1. hcp rhenium in P6<sub>3</sub>/mmc, under uniaxial strain of +0.8% in the [1-100] direction: PBE density of states N(E) averaged over approximately E<sub>F</sub> ± 0.2 eV 0.827 states/eV per atom, ΔE vs. the undeformed cell 1.210 meV atom⁻¹, stress along the uniaxial loading direction (positive for tension) 3.584 GPa
2. VSi<sub>5</sub>C<sub>6</sub> in P-4m2: GFN1-xTB (tight binding) bulk modulus K 174 GPa
3. CdZnGa4O8 in F-43m, at 5 GPa: PBEsol frequency of the lowest Γ-point optical mode (negative values denote imaginary frequencies) 126.0 cm⁻¹, direction-averaged optical dielectric constant 4.299, isotropically averaged refractive index n(λ → ∞) 2.074, optical anisotropy Δn (n<sub>e</sub> − n<sub>o</sub>) 0.000
4. AgGaTe2 in I-42d: LDA Hill-averaged shear modulus G<sub>H</sub> 19.75 GPa, Hill-averaged Young's modulus 52.76 GPa, elastic modulus C<sub>11</sub> 71.70 GPa, elastic modulus C<sub>12</sub> 45.76 GPa, elastic modulus C<sub>13</sub> 45.14 GPa
5. CoNiGe<sub>2</sub> in Pmc2<sub>1</sub>, biaxially strained by -0.75% in the (100) plane: PBE unit cell dimension a 3.456 Å, unit-cell edge length b 5.905 Å, lattice constant c 5.273 Å, density ρ 8.115 g/cm3, average nearest-neighbor distance 2.342 Å, minimum first-shell coordination distance d<sub>min</sub> of Co 2.337 Å
6. BaZrTe<sub>6</sub> in Amm2: PBE density of states N(E) averaged over approximately E<sub>F</sub> ± 0.2 eV 0.401 states/eV per atom
7. Mg<sub>3</sub>FeB<sub>8</sub> in Cmmm, biaxially strained by +0.5% in the (001) plane: r2SCAN (remark: doubtful) ΔE vs. the undeformed cell 0.526 meV atom⁻¹, average in-plane stress (tensile positive) 2.022 GPa
8. Sn4PbGe3 in Pm, +2.25% shear strain between [010] and [001]: MACE-MPA-0 (machine-learned potential) ΔE vs. the undeformed cell 0.427 meV atom⁻¹, τ<sub>shear</sub> 0.194 GPa
9. NaAs in P4/mmm: SCAN (remark: doubtful) density of states N(E) averaged over approximately E<sub>F</sub> ± 0.2 eV 0.271 states/eV per atom
10. ordered Si<sub>0.5</sub>Ge<sub>0.5</sub> in I-4m2: Tersoff (force field) bulk modulus K 86 GPa
11. NiAs-type PtBi in P63/mmc: PET-OMat-S (machine-learned potential) elastic modulus C<sub>44</sub> 27.05 GPa, ν (Hill average) 0.370, aggregate compressional wave velocity V<sub>P</sub> 3.223 km/s, polycrystalline shear wave velocity 1.462 km/s, elastic-constant Debye temperature T<sub>D</sub> 171.1 K [measured: Debye temperature 157.6 K (single crystal, calorimetric, T^3 term of the low-temperature heat capacity in 0.1 T)]
12. ScInAl4N6 in Cm, +1.5% biaxial strain in the (010) plane: HSEsol calculated electronic band gap 4.05 eV
13. HfPd<sub>3</sub> in R-3m: LDA (remark: doubtful: it includes the strain energy of another functional's geometry) E<sub>form</sub> -0.90 eV atom⁻¹ [measured: HfPd3 (P63/mmc): formation enthalpy -354 kJ/mol]
14. FeIr<sub>3</sub> in Pm-3m: vdW-DF-cx (remark: not the ground state) density of states N(E) averaged over approximately E<sub>F</sub> ± 0.2 eV 1.413 states/eV per atom, spin polarization near the Fermi level 28.47 %, largest single-site spin moment (m<sub>max</sub>) 2.442 Bohr magnetons
15. Cs<sub>2</sub>PtAuF<sub>6</sub> in Fm-3m: CHGNet 0.3.0 (machine-learned potential) (remark: without LO-TO splitting) highest Γ-point phonon frequency 531 cm⁻¹
16. magnesium monosulfide (MgS) in F-43m: SCAN calculated electronic band gap 4.17 eV
17. spinel cobalt rhodium oxide: LDA largest single-site spin moment (m<sub>max</sub>) 2.237 Bohr magnetons [measured: ordered moment 3.11 μB (for Co, at 4 K, by neutron diffraction, on a powder)]
18. Fe<sub>3</sub>Pd in R-3m: WC net magnetization 2.08 μB/atom
19. RbPbI<sub>2</sub>Br in Pmmm, under 8 GPa: GW (G0W0@PBEsol) calculated electronic band gap 0.94 eV
20. ordered Al<sub>0.5</sub>Ga<sub>0.5</sub>P<sub>0.75</sub>As<sub>0.25</sub> in Pm: PBE (remark: doubtful) CBM effective mass 0.31 mₑ
21. SnZnO<sub>2</sub> in P4mm: PBE+D3(BJ) E<sub>form</sub> -1.15 eV atom⁻¹
22. Bi2Al2As3Cl3, sheet: optB86b-vdW (remark: doubtful) conduction band minimum below the vacuum level 4.52 eV
23. Nb2O5 in Pmm2, +4.5% biaxial strain in the (001) plane: PET-MAD-S 1.6 (machine-learned potential) V/N 13.2 A^3/atom [measured: unstrained Nb2O5 (C2/c): volume 11.91 Å³/atom (diffraction)]
24. AuScTe2 in P-3m1: PET-OMat-S (machine-learned potential) (remark: without LO-TO splitting) highest Γ-point phonon frequency 187 cm⁻¹
25. ordered In<sub>0.5</sub>Al<sub>1.5</sub>O<sub>3</sub> in Cm, biaxially strained by +0.8% in the (001) plane: PBEsol (remark: doubtful) m<sub>h</sub>* (harmonic average over directions) 1.463 mₑ
26. LaCu2AlO4 in C2/m: PBEsol calculated electronic band gap 1.47 eV
27. ordered RuPdGe<sub>0.5</sub>Si<sub>1.5</sub> in Pm: LAK calculated electronic band gap 0.00 eV
28. CaBe2Ge2-type ThNi<sub>2</sub>P<sub>2</sub>, biaxially strained by +0.75% in the (100) plane: r²SCAN+rVV10 density of states N(E) averaged over approximately E<sub>F</sub> ± 0.2 eV 0.418 states/eV per atom
29. Cu2SSe in P-6m2, at 4 GPa: r2SCAN density of states N(E) averaged over approximately E<sub>F</sub> ± 0.2 eV 0.681 states/eV per atom, avg. Fermi velocity v<sub>F</sub> 4.443 10⁵ m/s
30. rutile (titanium(IV) oxide), biaxially strained by -0.5% in the (001) plane: r2SCAN (remark: doubtful: two programs disagree under PBEsol) total (electronic + ionic) dielectric constant 360.3 [measured: unstrained TiO2 (rutile, P42/mnm): static permittivity 114]
31. ordered Si<sub>0.5</sub>Sn<sub>0.5</sub> in P6<sub>3</sub>mc: PBEsol E<sub>form</sub> 0.15 eV atom⁻¹
32. ordered Zr<sub>0.5</sub>Hf<sub>0.5</sub>SSe in P-3m1: PBE+D3(BJ) E<sub>form</sub> -1.51 eV atom⁻¹